First-principles data

Zn4GeSi3N8 (P-4, no. 81) by DFT-r2SCAN => cell parameter a 4.471 Å, c-axis lattice parameter 8.413 Å
Li2MgSi (P-43m, no. 215) by DFT-PBEsol => cell parameter a 6.336 Å
AuCu3-type YSn3 (Pm-3m, no. 221) by DFT-r2SCAN => cell parameter a 4.697 Å, volumetric mass density 7.131 g/cc, ⟨d_NN⟩ 3.321 Å, shortest nearest-neighbor distance 3.321 Å [observed: a = 4.667 Å (experimental value quoted from Kawashima et al.)]
gamma-phosphorus(V) nitride (Imm2, no. 44) by DFT-PBE => cell parameter a 2.629 Å, unit-cell parameter b 13.06 Å, c-axis lattice parameter 4.493 Å [observed: a = 2.613, b = 12.872, c = 4.4 Å (diffraction, on the paper's own axes)]
Nb2W2S3Se5 (P3m1) by PBE+D3(BJ) => cell parameter a 3.296 Å, c-axis lattice parameter 24.90 Å
MoAs (molybdenum monoarsenide) (P6_3/mmc, no. 194) by DFT-r2SCAN => cell parameter a 3.350 Å, c-axis lattice parameter 13.33 Å
spherocobaltite (cobaltous carbonate) by DFT-PBE => cell parameter a 4.688 Å, c-axis lattice parameter 15.03 Å [observed: a = 4.658, c = 14.958 Å (calcite type (cobalticalcite), 299 K, X-ray diffraction)]
GeSi5 (P2/m), As substituting for Ge, 1 in 4 by DFT-PBE => cell parameter a 6.762 Å, unit-cell parameter b 3.906 Å, c-axis lattice parameter 9.516 Å, mean distance between the dopant and its 4 nearest neighbours 2.458 Å, volume change per atom -0.320 %
CuZnAl4 (I422, no. 97) by DFT-PBEsol => cell parameter a 6.089 Å, c-axis lattice parameter 4.911 Å, volumetric mass density 4.320 g/cc, ⟨d_NN⟩ 2.558 Å, avg. distance from Cu to its 10 NNs 2.578 Å
B2 NiGa, Cd_Ga center, sublattice concentration 1/16 by DFT-PBE => cell parameter a 2.935 Å, mean distance between the dopant and its 8 nearest neighbours 2.652 Å, volume change per atom 1.413 %
TlAlPAs (P3m1, no. 156) by DFT-PBEsol => cell parameter a 4.099 Å, c-axis lattice parameter 6.811 Å, volumetric mass density 5.650 g/cc, ⟨d_NN⟩ 2.491 Å, shortest nearest-neighbor distance 2.457 Å
ordered HgS0.5Se0.5 (Pmc2_1, no. 26) by DFT-PBEsol => cell parameter a 4.248 Å, unit-cell parameter b 7.365 Å, c-axis lattice parameter 6.945 Å, volumetric mass density 7.829 g/cc, ⟨d_NN⟩ 2.577 Å, shortest nearest-neighbor distance 2.552 Å
hexagonal tantalum disilicide by DFT-PBE => cell parameter a 4.811 Å, c-axis lattice parameter 6.602 Å, volumetric mass density 8.925 g/cc, ⟨d_NN⟩ 2.586 Å, avg. distance from Ta to its 10 NNs 2.715 Å [observed: a = 4.781, c = 6.567 Å (single crystal, single-crystal X-ray diffraction), density = 9.14 g/cm³ (given as specific gravity)]
LiHS (lithium bisulfide) (Pmc2_1, no. 26), Br_S center (site 1 of 2), sublattice concentration 1/8 by DFT-r2SCAN => cell parameter a 6.128 Å, unit-cell parameter b 3.955 Å, c-axis lattice parameter 7.844 Å, mean shortest interatomic distance from the doping site 2.510 Å, volume change per atom 1.663 %
YLuTa2O8 (C2) by DFT (LDA) => cell parameter a 6.862 Å, unit-cell parameter b 10.72 Å, c-axis lattice parameter 4.999 Å, volumetric mass density 8.986 g/cc, ⟨d_NN⟩ 1.955 Å, avg. distance from Lu to its 8 NNs 2.295 Å
Na2MgS2 (P-4m2, no. 115) by DFT-PBEsol => cell parameter a 4.388 Å, c-axis lattice parameter 6.378 Å, volumetric mass density 1.817 g/cc, ⟨d_NN⟩ 2.633 Å, avg. distance from S to its 6 NNs 2.672 Å
Al4GeO8 (C2/m, no. 12) by DFT-PBEsol => cell parameter a 11.73 Å, unit-cell parameter b 2.924 Å, c-axis lattice parameter 9.161 Å
PbSnSTe (P4/mmm) by DFT (LDA) => cell parameter a 4.286 Å, c-axis lattice parameter 6.115 Å, volumetric mass density 7.179 g/cc, ⟨d_NN⟩ 3.030 Å, avg. distance from Te to its 6 NNs 3.039 Å
ordered PbSe0.2Te0.8 (I4/mmm, no. 139) by DFT-PBEsol => cell parameter a 4.515 Å, c-axis lattice parameter 31.86 Å, volumetric mass density 8.313 g/cc, ⟨d_NN⟩ 3.148 Å, shortest nearest-neighbor distance 3.049 Å
SnO (tin(II) oxide) (Pmmn, no. 59), -1.6% biaxial strain in the (100) plane by rev-vdW-DF2 => cell parameter a 3.777 Å, unit-cell parameter b 3.931 Å, c-axis lattice parameter 4.672 Å
SnPt3S2Se6 (P3m1), As substituting for Se (site 6 of 6), 1 in 24 by r²SCAN+D3(BJ) => cell parameter a 3.714 Å, c-axis lattice parameter 21.48 Å, mean distance between the dopant and its 3 nearest neighbours 2.494 Å, volume change per atom -1.073 %
MgGe2O5 (Pc, no. 7) by DFT-PBE => cell parameter a 6.142 Å, unit-cell parameter b 8.304 Å, c-axis lattice parameter 9.984 Å, lattice parameter β (conventional cell) 127.3 deg
WMoSi4 (Cmmm) by DFT-PBE => cell parameter a 4.558 Å, unit-cell parameter b 7.870 Å, c-axis lattice parameter 4.558 Å, volumetric mass density 7.963 g/cc, ⟨d_NN⟩ 2.607 Å, shortest nearest-neighbor distance 2.597 Å
TlSe (thallium monoselenide) (I4/mcm, no. 140), As_Se center, sublattice concentration 1/16 by DFT (LDA) => cell parameter a 7.765 Å, c-axis lattice parameter 6.885 Å, mean distance between the dopant and its 2 nearest neighbours 2.673 Å, volume change per atom -1.660 %
SrAg2AlSb (I4mm, no. 107) by DFT (LDA) => cell parameter a 4.433 Å, c-axis lattice parameter 11.28 Å, volumetric mass density 6.776 g/cc, ⟨d_NN⟩ 2.744 Å, shortest nearest-neighbor distance 2.566 Å
Au2In2SnSb (Pmm2, no. 25), Ag_In center (site 1 of 4), sublattice concentration 1/8 by DFT-PBEsol => cell parameter a 4.634 Å, unit-cell parameter b 4.695 Å, c-axis lattice parameter 13.23 Å, mean distance between the dopant and its 10 nearest neighbours 3.100 Å, volume change per atom -1.441 %
SnSSe (P3m1, no. 156), N_S center (site 1 of 2), sublattice concentration 1/8 by PBE+D3(BJ) => cell parameter a 3.727 Å, c-axis lattice parameter 11.69 Å, mean distance between the dopant and its 3 nearest neighbours 2.218 Å, volume change per atom -2.694 %
KNa3In2Al2 (P-4m2, no. 115), Tl_In center (site 2 of 2), sublattice concentration 1/8 by DFT-PBEsol => cell parameter a 5.137 Å, c-axis lattice parameter 7.323 Å, mean distance between the dopant and its 8 nearest neighbours 3.205 Å, volume change per atom 0.426 %
Fe3Pt, slab cut parallel to the (111) plane, ~9 Å thick by DFT-PBE => cell parameter a 5.286 Å, ⟨d_NN⟩ 2.612 Å, separation of the outermost nuclei along the surface normal 6.457 Å
TiBr3 (titanium(III) bromide), Te_Br center in a sheet, dopant: Te, 16.7% by DFT-PBE => cell parameter a 6.547 Å, separation of the outermost nuclei along the surface normal 3.401 Å, mean distance between the dopant and its 2 nearest neighbours 2.631 Å, per-atom area change ΔA/A_0 1.463 %
MnP-type palladium monosilicide (Pnma, no. 62) by DFT-PBEsol => cell parameter a 5.549 Å, unit-cell parameter b 3.451 Å, c-axis lattice parameter 6.081 Å, volumetric mass density 7.671 g/cc, ⟨d_NN⟩ 2.431 Å, shortest nearest-neighbor distance 2.431 Å [observed: a = 5.617, b = 3.391, c = 6.153 Å (diffraction, on the paper's own axes), density = 7.69 g/cm³]
Ru2CoNiSi8 (C2/m, no. 12) by DFT-PBE => cell parameter a 14.02 Å, unit-cell parameter b 3.842 Å, c-axis lattice parameter 6.352 Å, volumetric mass density 5.377 g/cc, ⟨d_NN⟩ 2.330 Å, lattice parameter β (conventional cell) 100.7 deg